compound; space group; case; method; remark; result; observed
vacancy-ordered double perovskite Rb₂TeCl₆; Fm3̄m; -; HSE06@PBE; -; calculated band gap 3.43 eV; optical gap 2.38 eV (300 K, diffuse reflectance)
Si₅C₃Sn₂; Cm; -; DFT (PBEsol); -; volume 15.7 Å³ per atom; -
SnPbSi₄Ge₆; C222; -; PET-OMAD-S (machine-learned potential); -; "shear modulus (Hill average) 28.84 GPa; Young's modulus (Hill average) 75.01 GPa; highest zone-centre vibration of the computed cell 372.0 cm⁻¹; energy of mixing from SnSi2Ge3 and PbSi2Ge3 in the I-4m2 structure 0.754 meV/atom"; -
Al2In2PAs3; Amm2; -; DFT (PBEsol); -; "transverse speed of sound in a polycrystal 2.723 km/s; elastic Debye temperature 310.4 K"; -
ZnCdS₂; P4̄m2; -; DFT (PBEsol); -; energy of mixing from CdS and ZnS in the F-43m structure 15.32 meV/atom; -
HfCoNiSi₂(100) slab; I4̄m2; t_film = 7.4 Å; PBE+rVV10L; -; density of states within about 0.2 eV of the Fermi level 0.767 states/eV per atom; -
Bi₂SSeTe; R3m; isolated sheet, 3 ML; PBE+D3(BJ); -; "mean distance to the nearest neighbour 2.944 Å; height between the outermost atoms 26.22 Å; mean spacing of the layers 9.640 Å"; -
KNaNb2O6; P4/mmm; -; PET-OMAD-S (machine-learned potential); -; volume 12.5 Å³ per atom; -
Ru₂Si(100) slab; Pnma; t_film = 10.5 Å; DFT (PBEsol); -; work function 4.51 eV; -
GeSi₁₃; R3m; -; SevenNet-0 (machine-learned potential); -; energy of formation 0.00 eV per atom; -
Co; Fm3̄m; neutral nitrogen in an interstitial position, supercell size: 27 atoms, reference: pure elements; DFT (PBEsol); doubtful; defect formation energy -0.22 eV; -
HgZnSeSO₈; Pm; -; PW91; -; calculated band gap 1.61 eV; -
Ta₂W₂CN₃; Imm2; -; PET-OMat-S (machine-learned potential); -; energy of formation -0.67 eV per atom; -
FeB-type TiSi(100) slab; -; t_film = 9.8 Å; LDA (VWN); doubtful: it includes the strain energy of another functional's geometry; surface energy 2.63 J/m²; -
AgBi₂S₃Br; P2₁/m; -; DFT (PBEsol); -; shortest distance between two atoms 2.597 Å; -
Hf₆ZrN₇; C2/m; carbon-for-nitrogen substitution (site 2 of 4), 14.3% C doping; DFT (LDA); -; density of states within about 0.4 eV of the Fermi level 0.282 states/eV per atom; -
Zr₂CS MAX phase; -; nitrogen-for-carbon substitution, 1-in-8 replacement; DFT (PBE); doubtful: it includes the strain energy of another functional's geometry; substitution energy -1.47 eV; -
Hf₃S₄Se₂; P3̄m1; neutral copper in an interstitial position, supercell size: 36 atoms, reference: pure elements; DFT (PBE); doubtful: it includes the strain energy of another functional's geometry; defect formation energy 0.59 eV; -
RuVO₄(010) slab; Cmmm; t_film = 6.6 Å; DFT (PBEsol); -; work function 6.33 eV; -
Bi₂AlFeO₆; R3; scandium-for-iron substitution, 1-in-4 replacement; DFT (PBEsol); not the ground state; substitution energy -6.11 eV; -
ZnAl₂S₄; I4̄; germanium-for-aluminum substitution (site 1 of 2), 10% Ge doping; r2SCAN+D3(BJ); -; "net spin moment of the cell 1 μB; largest spin moment on one atom 0.192 μB"; -
alpha-SnO; P4/nmm; sheet, 2 layers; rev-vdW-DF2; -; calculated band gap 1.22 eV; SnO (P4/nmm): optical gap 4.2 eV (nanostructure, 1 layer, electron energy-loss onset)
ZrB₁₂(001) slab; Fm3̄m; t_film = 7.4 Å; DFT (r2SCAN); -; work function 5.43 eV; -
6H-ZnSe; -; indium-for-zinc substitution (site 1 of 3), 1-in-18 replacement; DFT (PBEsol); -; "lattice constant a 4.015 Å; lattice constant c 19.68 Å; mean distance from the doped site to its 4 nearest neighbours 2.676 Å; change in volume per atom 2.450 %"; -